First-principles data

formula & symmetry & method & remark & magnetic moment [Bohr magnetons per atom] & observed \\
\hline
EuB6 & Pm-3m & vdW-DF3-opt2 & - & 1.0 & net moment 1 μB/atom \\
rocksalt CoO & No. 225 & rev-vdW-DF2 & in its own antiferromagnetic order & 0.0 & - \\
Pd & - & HSE06+D3 & - & 0.5 & - \\
Rh$_3$Ce & No. 221 & BLYP & - & 0.0 & - \\
Ca$_4$GdO$_{10}$B$_3$ & No. 8 & rev-vdW-DF2 & - & 0.4 & - \\
spherocobaltite (CoCO$_3$) & - & revPBE+D3 & D3 may have made this false; in its own antiferromagnetic order & 0.0 & - \\
TmPt2 & Fd-3m & PBE+D3 & 4f moments left out & 0.0 & - \\
GdSi & No. 62 & rev-vdW-DF2 & in its own antiferromagnetic order & 0.0 & saturation moment per atom 3.65 μB (single crystal, in a saturating field, 4.2 K, pulsed-field magnetization up to 40 T) \\
FeCuS$_2$ & No. 122 & r2SCANh & in its own antiferromagnetic order & 0.0 & - \\
CrF2 & P21/c & revTPSS & - & 1.3 & - \\
Ti$_5$Ge$_3$ & No. 193 & DFT-LDA & - & 0.0 & - \\
magnetite (Fe$_3$O$_4$) & - & HSE06+D3 & D3 may have made this false & 0.6 & saturation moment per atom 0.6 μB (spinel) \\
hexagonal Pd2Ge & P-62m & OFR2 & - & 0.0 & - \\
alpha-La & - & PBE0 & - & 0.0 & - \\
Mo$_2$N & No. 141 & MS2 & - & 0.0 & - \\
distorted rutile MoO$_2$ & - & hybrid DFT (HSE06) & in its own antiferromagnetic order & 0.0 & - \\
FeLa$_4$Sb$_2$S$_{10}$ & No. 57 & PBE+U & in its own antiferromagnetic order & 0.0 & - \\
IrEuGe$_3$ & No. 107 & revPBE+D3 & in its own antiferromagnetic order & 0.0 & saturation moment per atom 1.4 μB (single crystal, in a saturating field, high-field magnetization) \\
SmCrO3 & Pnma & r2SCAN+rVV10 & in its own antiferromagnetic order; 4f moments left out & 0.0 & - \\
TiBr$_2$ & No. 164 & vdW-DF-cx & in its own antiferromagnetic order & 0.0 & - \\
pyrite-type MnSe2 & Pa-3 & MS2 & in its own antiferromagnetic order & 0.0 & MnSe2 (P-3m1): saturation moment per atom 1.3 μB (monolayer, film, approximate, MBE-grown on GaSe-seeded GaAs) \\
B2 HfCo & Pm-3m & r2SCAN+rVV10 & - & 0.5 & - \\
tetragonal Nb$_5$Ge$_3$ & - & r2SCAN0 & - & 0.1 & - \\
spinel MnCr2S4 & Fd-3m & revPBE & - & 0.9 & net moment 0.176 μB/atom (roughly, in a non-collinear structure of the Yafet–Kittel type, at 1.8 K, by SQUID magnetometry, on a single crystal) \\
M-type hexaferrite Fe$_{12}$BaO$_{19}$ & - & HSEsol & - & 0.6 & saturation moment per atom 0.625 μB (M-type hexagonal ferrite (magnetoplumbite), 0 K) \\
zircon-type VYbO$_4$ & - & rVV10 & - & 0.2 & - \\
C15 GdFe2 & Fd-3m & AM05 & - & 1.4 & saturation moment per atom 1.12 μB (C15) \\
T′-Nd2CuO4 & I4/mmm & DFT (r2SCAN) & in its own antiferromagnetic order; 4f moments left out & 0.0 & - \\
Fe$_2$LuO$_4$ & No. 166 & DFT (PBE) & in its own antiferromagnetic order & 0.0 & net moment 0.414 μB/atom (a saturated moment, from the magnetisation) \\
BaHo2CuO5 & Pnma & PBE0 & in its own antiferromagnetic order; 4f moments left out & 0.0 & - \\
C15 Rh$_2$Lu & No. 227 & DFT (PBEsol) & - & 0.0 & - \\
VRu$_2$Si & No. 225 & DFT-LDA & in its own antiferromagnetic order & 0.0 & - \\